DFT results

At the PBEsol level, trigonal CuRhSbAs [P3m1, trigonal] shows a near-Fermi-level density of states (DOS, window half-width ≈ 0.2 eV) of 0.605 states/eV per atom and an average Fermi velocity of 5.608 10⁵ m/s.
At the r2SCAN+rVV10+SOC level, Mo5B6 [Cmmm] (remark: doubtful: it includes the strain energy of another functional's geometry) shows a formation energy from the elements of -0.48 eV atom⁻¹.
According to GW (G₀W₀@LDA), 1T-HfS2 [P-3m1, trigonal] (-2% uniaxial strain along [1-100]) has a theoretical direct band gap of 2.765 eV.
According to PET-OMat-S (machine-learned potential), rhombohedral Al3Rh [R-3m, rhombohedral] (remark: without LO-TO splitting) has a highest phonon wavenumber at q = 0 (without LO–TO splitting) of 363 cm^-1.
At the LDA level, CdZnSSe [P3m1] (+0.5% biaxial strain in the (0001) plane) shows a volume of 22.7 Å3/atom.
At the PET-OMAD-S (machine-learned potential) level, rhombohedral PbSn2Si [R3m, rhombohedral] shows an elastic constant C44 of 14.59 GPa.
At the r2SCAN+rVV10 level, VSnS4 [P-3m1] (+2% uniaxial strain along [1-100]) shows a near-Fermi-level density of states (DOS, window half-width ≈ 0.2 eV) of 0.360 states/eV per atom, a spin polarization near E_F of 89.39 % and a highest spin moment of any atom of 1.321 μ_B.
According to SevenNet-l3i5 (machine-learned potential), ScAlP2 [P4/mmm] has a volume of 17.6 Å3/atom.
At the PBE level, trigonal GaInP2 [P3m1, trigonal] shows a softest optical mode frequency at q = 0 (negative if unstable) of 61.04 cm^-1.
According to r2SCANh, hexagonal ZnTe [P63mc, hexagonal] (+1% uniaxial strain along [0001], other dimensions held) has a theoretical direct band gap of 2.445 eV. In the lab, unstrained ZnTe (F-43m) shows a band gap of 2.3 eV (300 K).
According to r²SCAN, TiS [P63/mmc] has a near-Fermi-level density of states (DOS, window half-width ≈ 0.2 eV) of 0.532 states/eV per atom and an average Fermi velocity of 2.699 10⁵ m/s.
According to SevenNet-l3i5 (machine-learned potential), trigonal SnGe2Se2Te [P-3m1, trigonal] (remark: without LO-TO splitting) has a highest phonon wavenumber at q = 0 (without LO–TO splitting) of 180 cm^-1.
According to PBEsol, tetragonal CdAs2 [I4122, tetragonal] (+1% biaxial strain in the (001) plane) has a volume of 24.8 Å3/atom.
At the GFN1-xTB (tight binding) level, hexagonal MoZrS4 [P-6m2, hexagonal] (remark: doubtful: it relaxed to a cell whose proportions differ from the given one's by over 8%) shows a K_0 of 53 GPa.
At the HSE03 level, LaLuO3 [P3m1] (+3% biaxial strain in the (0001) plane) shows a theoretical bandgap energy of 4.97 eV. As measured, LaLuO3 (Pnma) has an optical gap of 5.6 eV (at an unstated temperature, on a single crystal).
According to PBE+U, Mg2EuCo9 [P63/mmc] has a volume of 13.8 Å3/atom.
At the PBEsol level, RuFe2Pd [P4/mmm] (remark: not the ground state) shows a total magnetic moment per atom of 1.70 μ_B/atom.
According to PET-OMat-S+D3(BJ) (machine-learned potential), trigonal In4TeSeS2 [P3m1, trigonal] (P3m1 order with 25% unlike pairs) has a configurational energy relative to the ordered P3m1 structure containing 12% unlike pairs of 1.616 meV/atom.
At the PBE level, monoclinic Cd2As3I [C2/c, monoclinic] shows a reciprocal of the direction-averaged inverse hole effective mass of 0.527 mₑ.
At the PBEsol level, B2 MnPd (remark: not the ground state) shows a near-Fermi-level density of states (DOS, window half-width ≈ 0.2 eV) of 0.567 states/eV per atom, an average Fermi velocity of 5.859 10⁵ m/s, a spin polarization near E_F of -42.53 %, a highest spin moment of any atom of 3.904 μ_B, a ħω_p (directional average) of 6.638 eV and a ρ × λ (directional average) of 8.022 10⁻¹⁶ Ω m². As measured, MnPd (CuAuI type, P4/mmm) has an ordered moment of 4.4 μB (for Mn, 298 K, neutron diffraction).
According to PET-OMAD-S (machine-learned potential), monoclinic InSc3YN5 [Cm, monoclinic] has a volume of 12.1 Å3/atom.
At the r²SCAN level, tetragonal NbTeF2 [P4/mmm, tetragonal] (+2.4% biaxial strain in the (001) plane) shows a volume of 23.4 Å3/atom.
According to PBE, Na6PBi [P-6m2] has a softest optical mode frequency at q = 0 (negative if unstable) of 51.46 cm^-1.
According to HSE06@PBE, an atomically thin sheet of ZnCaCl4 (+1.5% biaxial strain in its plane) has an IP of 8.93 eV.